DFT results

Cs2Co2O5 [#51]
functional: r2SCAN+U
volume: 19 Å^3/atom

PuB6 [#221]
functional: DFT-r2SCAN
maximum local magnetic moment: 5.10 μB
spontaneous magnetization: 0.00 T
magnitude of the spin polarisation P at the Fermi energy: 0.0 %
energy advantage of parallel spin alignment over the best alternative arrangement: -92 meV per magnetic atom

CuGeO3 [#9]
functional: rev-vdW-DF2
volume: 11 Å^3/atom
measured: CuGeO3 (Pmma): volume 11.98 Å³/atom (diffraction)

HfAl3C3 [#194]
functional: DFT-PBE
enthalpy of formation: -0.3 eV atom⁻¹